First-principles data

As measured, Nb4N5 (I4/m) has a volume of 11.28 Å³/atom (diffraction). When Nb4N5 [I4/m] is calculated with DFT-PBEsol, the volume is 11.0 Å³ per atom.
In experiments on CaSi2 (P-3m1), the volume is 22.25 Å³/atom (diffraction). We ran DFT (r2SCAN) on hR6-calcium disilicide and found that its volume is 21.9 Å³ per atom.
We ran DFT-PBEsol on InGeSbTe4 [I-4m2] (at p = 8 GPa) and found that its volume is 26.4 Å³ per atom.
We ran PET-OMat-S (machine-learned potential) on InGa5As3Sb3 [Cm] and found that its volume is 27.9 Å³ per atom.
When CdTe (F-43m) is measured, the volume is 34.01 Å³/atom (diffraction). We ran DFT-PBE on rock-salt cadmium(II) telluride and found that its volume is 28.8 Å³ per atom.
We ran DFT-PBEsol on AgCu2Sb [F-43m] and found that its volume is 16.2 Å³ per atom.
Experimentally, Mg2FeH6 (Fm-3m) has a volume of 7.38 Å³/atom (diffraction). We ran DFT (r2SCAN) on dimagnesium iron hexahydride [Fm-3m] and found that its volume is 7.2 Å³ per atom.
When AgCu4As3S4 [Pm] ((001)-plane biaxial strain: -0.75%) is calculated with DFT-PBE, the volume is 20.1 Å³ per atom.